First-principles data

Q: What does DFT (PBEsol) give for La4IrIn3 (space group #25)?
A: The volume is 29.1 Å³ per atom.

Q: What does PET-OMat-S (machine-learned potential) give for MgBiS2I (space group C2/m)?
A: The volume is 26.4 Å³ per atom.

Q: What does HSE06 hybrid DFT give for Ba2AuP (space group #166)?
A: The volume is 37.5 Å³ per atom.

Task: estimate the optPBE-vdW result for Pb2CdO2Cl2 (space group #12).
Answer: volume 22.8 Å³ per atom

Task: estimate the r2SCAN+SOC result for Mg2Sb2SeS3I2 (space group #8).
Answer: volume 26.4 Å³ per atom

Q: What does r2SCAN meta-GGA give for HfCo2Cu (space group #123)?
A: The volume is 12.8 Å³ per atom.

Q: What does DFT (PBEsol) give for RuGa2 (space group #70) (at 3 GPa)?
A: The volume is 13.7 Å³ per atom.

Task: estimate the N12 result for Hg4ZnSeTe4 (space group #160).
Answer: volume 32.8 Å³ per atom

Q: What does r2SCAN+rVV10 give for eta-Mn3N2 (space group I4/mmm)?
A: The volume is 10.4 Å³ per atom.

Task: estimate the r2SCAN meta-GGA result for chalcopyrite zinc tin arsenide.
Answer: volume 25.3 Å³ per atom
When it is measured, the volume is 25.04 Å³/atom (diffraction).

Q: What does vdW-DF give for NaGeAs (space group R3m)?
A: The volume is 25.9 Å³ per atom.

Q: What does MACE-MPA-0+D3(BJ) (machine-learned potential) give for AlSbSe3 (space group #12)?
A: The volume is 26.9 Å³ per atom.

Task: estimate the DFT-LDA result for ZrTi5O3 (space group #157).
Answer: volume 12.3 Å³ per atom

Q: What does r2SCAN+rVV10 give for TiCoGe (space group #187)?
A: The volume is 13.5 Å³ per atom.

Task: estimate the MS-PBEl result for CdZn3Se4 (space group #115) (+1.5% biaxial strain in the (110) plane).
Answer: volume 25.1 Å³ per atom

Task: estimate the SevenNet-0 (machine-learned potential) result for Cu2CdSiS4 (space group Pmn21) (-0.75% uniaxial strain along [010]).
Answer: volume 19.5 Å³ per atom
Experiment gives unstrained Cu2CdSiS4 (Pmn21) a volume of 19.24 Å³/atom (diffraction).

Task: estimate the r2SCAN meta-GGA result for CdSbP (space group #5) (+1% uniaxial strain along [100]).
Answer: volume 27.0 Å³ per atom

Q: What does DFT-LDA give for Ti2TaW2N5 (space group P3m1)?
A: The volume is 9.8 Å³ per atom.

Task: estimate the WC result for In2GaAlN4 (space group P3m1).
Answer: volume 13.4 Å³ per atom

Task: estimate the DFT (PBEsol) result for AgHg2InSe3S (space group #8).
Answer: volume 27.1 Å³ per atom

Q: What does MACE-MPA-0 (machine-learned potential) give for InCrO2 (space group #166) (+0.5% biaxial strain in the (11-20) plane)?
A: The volume is 13.6 Å³ per atom.

Task: estimate the DFT (PBEsol) result for K2PdH2 (space group #139).
Answer: volume 19.9 Å³ per atom

Q: What does DFT-LDA give for Mg4La (space group #87)?
A: The volume is 24.5 Å³ per atom.

Q: What does r2SCAN meta-GGA give for Cd3ZnS2Te2 (space group #160)?
A: The volume is 28.5 Å³ per atom.